Formula	Space group	System	observed	Functional	Remark	net magnetic moment μ [Bohr magnetons per atom]
Nb₅Fe	P4/mmm	-	-	HSE	-	0.08
MnGa₂	P4/mmm	-	-	HSE	-	1.14
manganese diboride	Cmmm	-	MnB2 (AlB2 type, P6/mmm): saturation moment per atom = 0.0633 μB	HISS	not the ground state; doubtful: it relaxed to a cell whose proportions differ from the given one's by over 8%	1.39
CoPt₃	Pm3̄m	+3% biaxial strain in the (001) plane	unstrained Co0.25Pt0.75 (Pm-3m): saturation moment per atom = 0.7 μB	HSE	-	0.83
TaCo₃Zn₂	P4/mmm	-	-	LDA	-	0.00
1T-vanadium(IV) selenide	P3̄m1	-	-	BEEF-vdW	doubtful: it relaxed to a cell whose proportions differ from the given one's by over 8%	0.27
MnRh2Al3	P4/mmm	-	-	SOGGA	-	0.27
CeAu₂Al	Fm3̄m	-	-	GGA-PBEsol	doubtful	0.06
L12 CrNi₃	-	-	-	LAK	-	1.08
Co₂Fe	C2/c	+1.2% uniaxial strain along [010]	-	GGA-PBEsol	-	1.86
kutnohorite CaMnC₂O₆	-	-	-	HLE17	-	0.50
NbRhCo2Ni2	Imm2	-	-	HSE	doubtful: the run may have ended in a false, metastable or unconverged electronic or spin state	0.94
MnNi₃Ga₂	P3̄m1	-	-	HSE	-	1.01
CrGeSTe	R3̄m	-	-	GGA-PBEsol	-	1.00
FeHfF₆	R3̄m	-	-	MS-PBEl	-	0.50
L12 Ni₃Co	-	+2.4% biaxial strain in the (001) plane	unstrained Co0.25Ni0.75 (alloy, fcc, Fm-3m): saturation moment per atom = 0.876 μB (298 K)	LDA	-	0.87
Cu₄O₃	I4₁/amd	-	-	HSE	-	0.29
Fe₄Al₃Si	P4/mmm	-	-	WC	-	0.18
Mn₂Ge	P6₃/mmc	+1% biaxial strain in the (0001) plane	-	r2SCAN+rVV10	-	2.15
Ni₅Ag	P4/mmm	-	-	r2SCAN+SOC	-	0.57
Fe₈Ga	I4/mmm	-	-	LDA	-	1.89
MnFePdGa	F-43m	-	-	BLYP	-	1.05
Sr₂MnO₄	I4/mmm	-	-	GGA-PBEsol	not the ground state	0.43
vanadium(II) selenide	P6₃/mmc	+1% uniaxial strain along [0001]	-	r²SCAN	not the ground state	1.50